First-principles data

Zn2SeTe [R3m] by HSE06 → theoretical smallest direct gap 1.535 eV [experiment: ZnSe0.5Te0.5 (alloy, F-43m): band gap = 2.3 eV]
monoclinic indium vanadate [C2/m, No. 12] by r2SCAN0 → theoretical smallest direct gap 5.943 eV
rhombohedral InAlAsSb [R3m, No. 160] by r²SCAN (remark: doubtful: the gap is so narrow that the bands may be crossed or inverted) → theoretical smallest direct gap 0.122 eV
tetragonal ordered AlP0.5As0.5 [P-4m2, No. 115], P = 2 GPa by LDA → theoretical smallest direct gap 1.304 eV
tetragonal ordered Mg0.2Cd0.8Se [I-4, No. 82] by HSE06 → theoretical smallest direct gap 1.884 eV
MgCu2SiTe3Se [Cm] by r2SCAN0 → theoretical smallest direct gap 2.610 eV
InS [R3m] by HLE17 → theoretical smallest direct gap 1.345 eV [experiment: InS (β, orthorhombic): smallest direct gap = 2.58 eV]
rhombohedral SrCaZrPbO6 [R3, No. 146], +1.6% strain along [1-100], no Poisson relaxation by GW (G0W0 from PBEsol) → theoretical smallest direct gap 3.556 eV
rhombohedral CdZn4S3Te2 [R3m, No. 160], biaxially strained by -1.5% in the (11-20) plane by r²SCAN → theoretical smallest direct gap 0.815 eV
trigonal HfZrPtSe6 [P3m1, No. 156] by HSE06 → theoretical smallest direct gap 1.423 eV
Na5H4F [R-3m] by HISS → theoretical smallest direct gap 5.983 eV
tetragonal ordered BeSe0.4Te0.6 [I-4m2, No. 119], P = 6 GPa by HSE06 → theoretical smallest direct gap 2.461 eV
rhombohedral Mg2HfTiO6 [R3, No. 146], uniaxial strain ∥ [0001]: +0.75% by HSE06 → theoretical smallest direct gap 5.493 eV
cubic Fr2TlInI6 [Fm-3m, No. 225], at the lattice parameters of Fr2TlInBr6 by r2SCAN+SOC → theoretical smallest direct gap 1.347 eV
w-boron nitride, uniaxial strain ∥ [1-100]: +1.2% by B3LYP → theoretical smallest direct gap 10.21 eV [experiment: BN (hexagonal (layered), P63/mmc): smallest direct gap = 6.42 eV (film, 300 K, photocurrent excitation spectroscopy)]
rhombohedral ScYO3 [R-3, No. 148] by HSE06 → theoretical smallest direct gap 6.332 eV